Formula & Space group & Case & experimental value & Functional & Remark & Result \\
\hline
zinc blende AlP & - & - & - & GFN1-xTB (tight binding) & - & volume 21.5 Å³ per atom \\
Ti2AlN & P63/mmc & +1% biaxial strain in the (0001) plane, other dimensions held & unstrained Ti2AlN (211 MAX phase, P63/mmc): resistivity 34.3 μΩ cm (300 K, sample b, residual resistivity ratio 2.8) & PBEsol & doubtful & resistivity at 300 K 19.0 μΩ cm \\
ordered Mg$_{0.5}$Zn$_{0.5}$Se & P$\bar{4}$m2 & - & - & PBE & - & theoretical band gap 1.73 eV \\
MgAgSb (magnesium silver antimonide) & F$\bar{4}$3m & - & MgAgSb (I-4c2): longitudinal speed of sound 3.36 km/s, transverse speed of sound 1.715 km/s & PBEsol & - & elastic constant C44 35.03 GPa; Poisson's ratio (Hill average) 0.349; longitudinal speed of sound in a polycrystal 3.957 km/s; transverse speed of sound in a polycrystal 1.904 km/s; elastic Debye temperature 225.4 K \\
SnSi3 & P3m1 & on the lattice of GeSi3 & - & r2SCAN & doubtful & density of states within about 0.2 eV of the Fermi level 0.063 states/eV per atom \\
antifluorite Na$_2$Te & - & at 1.5 GPa & - & PW91 & - & theoretical band gap 2.23 eV \\
HfC$_2$ (hafnium carbide) & P6/mmm & - & - & r2SCAN & - & density 11.68 g/cm³; mean distance to the nearest neighbour 2.060 Å; lattice constant a 3.228 Å; lattice constant c 3.192 Å; mean distance from the C site to its 3 nearest neighbours 1.864 Å \\
Pb$_2$SnSTe$_2$ & P$\bar{3}$m1 & - & - & PBEsol & without LO-TO splitting & highest zone-center phonon frequency 179 cm⁻¹ \\